PET-OMat-S (machine-learned potential) gives AlB2-type TaB2 (P6/mmm) (-0.75% biaxial strain in the (0001) plane) an energy relative to the unstrained cell of 1.807 meV/atom and a mean in-plane stress, positive in tension of -4.110 GPa.
In the lab, SiO2 (P41212) shows a formation enthalpy of -909 kJ/mol, or -3.14 eV/atom (α-cristobalite, 298 K). r2SCAN meta-GGA gives α-cristobalite SiO2 a formation energy of -3.0 eV per atom.
MACE-MPA-0 (machine-learned potential) predicts that CuRu (#123) has a lowest optical phonon at the zone centre (negative if imaginary) of 149.6 cm⁻¹.
WC gives TiKSe2 (#160) (-4.5% biaxial strain in the (0001) plane) a net magnetic moment of 0.0 μB per atom.
DFT (PBEsol) predicts that CeLaH6 (#166) (remark: doubtful) has a density of states within about 0.2 eV of the Fermi level of 0.890 states/eV per atom.
Experiment gives CaB6 (Pm-3m) a volume of 10.21 Å³/atom (diffraction). DFT-LDA predicts that CaB6 (#221) has a volume of 10 Å³ per atom.
DFT (PBE) predicts that Ag2AuCo (#25) (on the lattice of IrAuAg2) has a net magnetic moment of 0.4 μB per atom.
LAK predicts that AuNi (#187) has a density of states within about 0.2 eV of the Fermi level of 1.515 states/eV per atom, a mean Fermi velocity of 2.356 10⁵ m/s, a spin polarisation near the Fermi level of -81.40 % and a largest spin moment on one atom of 0.773 μB.
DFT (PBE) predicts that Mn6Tm6As17 (#217) has a formation energy of -0.4 eV per atom.
DFT (PBEsol) predicts that Co2PGe (#187) has a density of states within about 0.2 eV of the Fermi level of 0.575 states/eV per atom and a mean Fermi velocity of 5.151 10⁵ m/s.
DFT (PBE) gives V4CuCaO12 (#2) (+1.5% biaxial strain in the (001) plane) (remark: doubtful) a hole mass (harmonic mean over directions) of 3.661 m_e.
DFT-LDA gives CdZnS2 (P3m1) (-1.5% biaxial strain in the (0001) plane) a volume of 21 Å³ per atom.